{"compound": "Co2 Ge1 Mg4 O8", "space_group": "P4/nmm", "method": "r²SCAN+U", "E_f [eV atom⁻¹]": -2.37}
{"compound": "Be1 Eu1 O2", "space_group": "Cmce", "method": "DFT-PBE", "cell volume per atom [Å3/atom]": 11.6}
{"compound": "orthorhombic perovskite lanthanum manganite", "system": "u: 10.0, double counting: following, kelvin: 600", "method": "PBEsol+DMFT at 600 K with U = 10 eV, paramagnetic", "DMFT-calculated electronic gap of the paramagnet [eV]": 0.0, "DMFT long-time local moment along one axis in the paramagnetic state, maximum over sites [μ_B]": 3.9, "maximum root-mean-square z component of the instantaneous local moment in DMFT [μ_B]": 4.05, "lab value": "LaMnO3 (perovskite, Pnma): band gap 1.1 eV (optical measurements)"}
{"compound": "Ni2 P2 Tl1", "space_group": "I4/mmm", "method": "r²SCAN+rVV10", "net spin moment [μ_B/atom]": 0.00}
{"compound": "Be1 C2 Ca1 O6", "space_group": "I4̄2d", "method": "DFT-r2SCAN", "cell volume per atom [Å3/atom]": 10.2}
{"compound": "KSbF₆ (potassium hexafluoroantimonate(V))", "space_group": "R3̄m", "method": "DFT-r2SCAN", "E_f [eV atom⁻¹]": -2.77}
{"compound": "FeAsO₄ (ferric arsenate)", "space_group": "Pc", "method": "DFT-PBE", "cell volume per atom [Å3/atom]": 18.6, "lab value": "FeAsO4 (P21/c): volume 12.36 Å³/atom (diffraction)"}
{"compound": "monoclinic Ba₂BiTaO₆", "method": "DFT-HSE06", "calculated band gap [eV]": 3.53, "lab value": "Ba2BiTaO6 (R-3): band gap 3.2 eV (film, 40 nm, optical absorption)"}
{"compound": "Gd3ONSe2", "space_group": "C2/m", "method": "DFT-r2SCAN", "cell volume per atom [Å3/atom]": 21.4}
{"compound": "AlCrO3", "space_group": "R3c", "method": "r²SCAN+rVV10", "largest local moment [μ_B]": 2.44, "magnetic polarization J [T]": 0.77, "energy gain of the FM state over the most stable alternative spin configuration [meV per magnetic atom]": 7}
{"compound": "B1 Mn1 V1", "space_group": "Pnma", "method": "DFT-r2SCAN", "largest local moment [μ_B]": 1.48, "magnitude of the spin polarisation of the Fermi-level density of states [%]": 48}
{"compound": "CsSbF₆ (cesium hexafluoroantimonate)", "space_group": "R3̄", "method": "DFT-HSE06", "calculated band gap [eV]": 7.83}